DFT results

At the GGA-PBEsol level, SrMnBi2 (I-4m2) (at 1.5 GPa) shows a lattice constant a of 4.471 Å, a lattice constant c of 21.86 Å, a density of 8.523 g/cm³, a mean distance to the nearest neighbour of 3.019 Å, a shortest distance from Mn to its first shell of neighbours of 2.763 Å and a longest distance from Mn to its first shell of neighbours of 2.763 Å.

According to r²SCAN, monoclinic C13H11Br2N2Sb (Cm, No. 8) has a lattice constant a of 8.011 Å, a lattice constant b of 16.57 Å, a lattice constant c of 5.754 Å, a density of 2.091 g/cm³, a mean distance to the nearest neighbour of 1.292 Å and a β of the conventional cell of 97.55 °. In experiments on it, a = 7.781, b = 16.546, c = 5.573 Å (single crystal, 120 K, single-crystal X-ray diffraction, on the paper's own axes).

At the HSE06+D3 level, triclinic C6H2B2Cl2O4 (P-1, No. 2) (under an applied pressure of 2 GPa) shows a lattice constant a of 4.235 Å, a lattice constant b of 6.597 Å, a lattice constant c of 7.277 Å, a density of 2.039 g/cm³, a mean distance to the nearest neighbour of 1.342 Å and a shortest distance from C to its first shell of neighbours of 1.076 Å. In experiments on C6H2B2Cl2O4 (P-1), a = 4.411, b = 6.761, c = 7.515 Å (100 K, diffraction, on the paper's own axes).

According to GGA-PBEsol, trigonal Co3AuSn2 (P-3m1, No. 164) (spin-unpolarized) has a lattice constant a of 4.288 Å, a lattice constant c of 5.357 Å, a density of 11.89 g/cm³ and a mean distance to the nearest neighbour of 2.575 Å.